Simulation summary

| compound | symmetry | case | theory | remark | result | experiment |
|---|---|---|---|---|---|---|
| ReW2O9 | P-3m1 | - | DFT-LDA | - | density of states within about 0.4 eV of the Fermi energy 0.137 states/eV per atom; mixing enthalpy with respect to Pm-3m ReO3 and Pm-3m WO3 -2.438 meV per atom | - |
| 4H-silicon carbide | - | - | DFT (PBE) | doubtful: it includes the strain energy of another functional's geometry | formation energy per atom -0.27 eV per atom | formation enthalpy -66.6 kJ/mol (4H) |
| spinel ZnIn2O4 | Fd-3m | - | AM05 | doubtful | directionally averaged hole effective mass (harmonic mean) 1.657 m_0 | - |
| Si6GeC3Sn2 | P1 | - | PET-OMat-S (machine-learned potential) | - | Voigt–Reuss–Hill shear modulus 44.55 GPa; Hill Young's modulus EH 112.4 GPa; maximum zone-centre phonon frequency ω_max of the modelled cell 1066 cm^-1 | - |
| Mo3Se2S4 | P1 | ultrathin sheet, N = 2 layers | HSE06@PBE | doubtful | E_vac − E_VBM 5.46 eV | - |
| m-zirconia | - | (100) face, slab thickness = 5.1 Å | revPBE | - | conduction band minimum below the vacuum level 3.59 eV | ZrO2 (phase not stated): electron affinity 2.4 eV |
| MoW2O9 | Cmmm | - | r2SCAN meta-GGA | - | cell volume per atom 14.9 Å³/atom | - |
| MoN | P63/mmc | (11-20) surface, 4.2 Å film | r2SCAN meta-GGA | - | surface energy per unit area 2.56 J/m2 | - |
| TiNbMo2 | Imm2 | (010) surface, 8.8 Å film | DFT (PBEsol) | - | surface energy per unit area 2.63 J/m2 | - |
| MoSSe | R3m | Cl substituting for S, under -3% of biaxial strain in the (0001) plane (on the ordered crystal's own axes), 11.1% Cl | PBE+D3(BJ) | - | theoretical maximum gap around the Fermi energy 0.777 eV; theoretical energy gap between occupied and unoccupied states 0.000 eV | MoSSe (P3m1): band gap 1.96 eV (film, 1 layer, 13 K, scanning tunnelling spectroscopy) |
| Cs3P2Br4Cl5 | P1 | - | r2SCAN meta-GGA | - | mean shortest distance from Br to any other atom 2.540 Å | - |
| rock-salt silver chloride | Fm-3m | (001) face, slab thickness = 11.1 Å | MACE-MPA-0 (machine-learned potential) | - | surface energy per unit area 0.14 J/m2 | - |
| Na3AgLi4S4 | P-43m | - | SevenNet-0 (machine-learned potential) | - | Voigt–Reuss–Hill shear modulus 12.03 GPa; Hill Young's modulus EH 32.62 GPa; maximum zone-centre phonon frequency ω_max of the modelled cell 302.9 cm^-1; mixing enthalpy with respect to F-43m NaLiS and F-43m AgLiS -7.637 meV per atom; Poisson's ratio from the Hill-averaged bulk and shear moduli 0.356; polycrystalline P-wave velocity 4.781 km s⁻¹ | - |
| trirutile magnesium tantalate | - | - | DFT (PBEsol) | - | formation energy per atom -2.95 eV per atom | - |
| Hf3C2N | I4/mmm | (001) surface, 6.9 Å film | DFT (PBEsol) | - | theoretical band gap 0.00 eV | - |
| Ru3CoAl6 | P3m1 | neutral Co interstitial, relative to the pure elements, supercell of 30 atoms | MS2 | doubtful: it includes the strain energy of another functional's geometry | E_form -2.14 eV | - |
| Zn2SiO4 | I-42d | neutral Zn vacancy, 28-atom cell | DFT (PBEsol) | doubtful | net magnetic moment of the simulation cell (spin only) 2 μ_B | - |
| Fe2NiO3 | - | (001) film, about 13 Å thick, with Cr for the outermost Fe | DFT (PBE) | doubtful | work function φ 2.73 eV | - |
| 2H-WTe2 | P63/mmc | sheet, 2 layers | PBE0@PBE | - | E_vac − E_VBM 5.16 eV | - |
| WTiC2 | R-3m | (10-10) face, slab thickness = 4.4 Å | r2SCAN meta-GGA | doubtful: it includes the strain energy of another functional's geometry | surface energy per unit area 3.58 J/m2 | - |
| zinc metasilicate (ZnSiO3) | C2/m | - | rigid-ion Morse (force field) | doubtful: it relaxed to a cell whose proportions differ from the given one's by over 8% | cell volume per atom 10.8 Å³/atom | ZnSiO3 (C2/c): volume 11.05 Å³/atom (diffraction) |
| Sr4PdPb | Pmn21 | (100) face, slab thickness = 10.7 Å | vdW-DF-cx | - | work function φ 1.35 eV | - |
| alpha-alumina | R-3c | (0001) face, slab thickness = 8.8 Å | PBEsol+D3(BJ) | - | conduction band minimum below the vacuum level 1.84 eV | Al2O3 (amorphous): electron affinity 3 eV |
| argutite (germanium dioxide) | - | (110) face, slab thickness = 12.5 Å | r2SCAN meta-GGA | - | average nearest-neighbour interatomic distance 1.839 Å; geometric slab thickness excluding atomic radii 11.95 Å; shortest nearest-neighbor distance 1.788 Å | - |